With G0W0 with the Bethe-Salpeter equation (from r2SCAN), we obtain for tetragonal AgZnVO4 (space group I-4) (remark: estimated for the indirect exciton, with the direct one at 3.39 eV) a theoretical optical energy gap from BSE on top of G0W0 of 3.23 eV.
With DFT-r2SCAN, we obtain for rhombohedral Cs2HBr3Cl2 (space group R-3m) a volume of 33.2 A^3/atom.
With r2SCAN+D4, we obtain for trigonal AuICl2 (space group P3121) a net magnetization of 0.00 μB per atom.
Calculations on monoclinic Sr3W2O9 (space group C2/c) with DFT-r2SCAN yield a volume of 12.9 A^3/atom.
With DFT-r2SCAN, we obtain for monoclinic BaSrC4 (space group C2) a volume of 21.2 A^3/atom.
With DD-r2SCANH with spin-orbit coupling, we obtain for orthorhombic BaMgH2F2 (space group Cmc21) a DD-r2SCANH minimum direct gap minus fundamental gap of 0.04 eV.
Calculations on rhombohedral Ca3CdBr8 (space group R-3m) with DFT-HSE06 yield a theoretical bandgap energy of 4.28 eV.
With DFT-PBEsol, we obtain for tetragonal BaLa2ZnO5 (space group I4/mcm) a density ρ of 6.92 g cm⁻³.
Calculations on monoclinic strontium acetylide with DFT-r2SCAN yield a formation energy from the elements of -0.14 eV atom⁻¹. When SrC2 (tetragonal, I4/mmm) is measured, the formation enthalpy is -84.5 kJ/mol (298 K).
Calculations on trigonal bismuth orthophosphate (BiPO4) (space group P3221) with DFT-r2SCAN yield a theoretical bandgap energy of 4.94 eV. Measurements on BiPO4 (P21/c) find an optical gap of 3.8 eV (from a Tauc plot for an indirect gap, at an unstated temperature, by diffuse reflectance, on a powder).
With DFT-r2SCAN, we obtain for rhombohedral Rb2TiMo3O12 (space group R32) a net magnetization of 0.00 μB per atom.
Calculations on orthorhombic Ca2NiRhN2 (space group Pmmm) with phonons alone in r2SCAN, at 300 K yield a r2SCAN electron mean free path at 300 K of 22.1 nm.
With r2SCAN+rVV10, we obtain for monoclinic C2ON2 (space group Cm) a density ρ of 2.04 g cm⁻³ and an E_coh of 5.50 eV atom⁻¹.
Calculations on LiTiIrPt (space group F-43m) with DFT-r2SCAN yield a net magnetization of 0.00 μB per atom.
With DFT-r2SCAN, we obtain for monoclinic Li2HfSe3 (space group C2/m) (remark: without LO-TO splitting) a highest optical phonon frequency at Γ of 290 cm-1.
Calculations on orthorhombic Na4Ag2Se3 (space group Imm2) with DFT-HSE06 yield a formation energy from the elements of -0.87 eV atom⁻¹.
Calculations on CaHo3Ni4B16 (space group I4mm) with DFT-r2SCAN (remark: 4f moments left out) yield a net magnetization of 0.00 μB per atom.
Calculations on rhombohedral TaAs2S2 (space group R3m) with anisotropic Eliashberg theory in PBEsol yield an anisotropic Eliashberg Tc of 8.0 K.
With DFT-HSE06, we obtain for RbNbS2 (space group R3m) a theoretical bandgap energy of 1.13 eV.
Calculations on tetragonal LiGa2Al2 (space group I4/mmm) with DFT-r2SCAN yield a theoretical bandgap energy of 0.00 eV.
With DFT-r2SCAN, we obtain for rock-salt ThN (space group Fm-3m) a 300 K resistivity of 8-nm-wide square nanowires calculated with the r²SCAN functional of 30.6 μΩ-cm.
Calculations on trigonal RbHg2TaF8 (space group P-31c) with DFT-HSE06 (remark: without LO-TO splitting) yield a highest optical phonon frequency at Γ of 689 cm-1.
Calculations on tetragonal HoZnCH (space group P4/nmm) with DFT-HSE06 (remark: 4f levels left out) yield a theoretical smallest valence-to-conduction band separation at the same k-point of 0.63 eV.
With r2SCAN, at 300 K with vibrations, we obtain for tetragonal YNiC (space group P42/mmc) an equilibrium volume at 300 K (r2SCAN + phonons) of 15.23 A^3/atom.
With DFT-r2SCAN, we obtain for cubic Ta2WFe (space group Fm-3m) a density ρ of 15.96 g cm⁻³, an E_coh of 7.15 eV atom⁻¹ and a density of states at the Fermi level of 0.577 per eV per atom.
Calculations on theta-copper dialuminide with DFT-PBE yield a formation energy from the elements of -0.16 eV atom⁻¹. As measured, CuAl2 (I4/mcm) has a formation enthalpy of -9.75 kcal/mol (298 K).
Calculations on monoclinic CoZrCl7 (space group C2/m) with DFT-HSE06 yield a theoretical bandgap energy of 3.26 eV.
Calculations on MgAlSbTe (space group R3m) with DFT-HSE06 yield a theoretical bandgap energy of 2.15 eV.
With r2SCAN with independent particles and r2SCAN's gap, at long wavelengths, we obtain for rhombohedral Ag3HS2 (space group R-3m) a long-wavelength birefringence in the independent-particle approximation of 0.301 and an index of refraction n(λ → ∞) at the independent-particle level of 2.63.
Calculations on orthorhombic manganese metatitanate (MnTiO3) (space group Pnma) with r2SCAN+U yield a theoretical smallest valence-to-conduction band separation at the same k-point of 2.08 eV.
Calculations on D022 HfGa3 (space group I4/mmm) with isotropic Eliashberg theory in PBEsol yield a superconducting transition temperature from isotropic Eliashberg theory of 0.0 K.
With r2SCAN, from the Fermi surface, we obtain for rhombohedral Ba4Pd3Si2P3 (space group R3) a directionally averaged Drude plasma energy of 1.67 eV.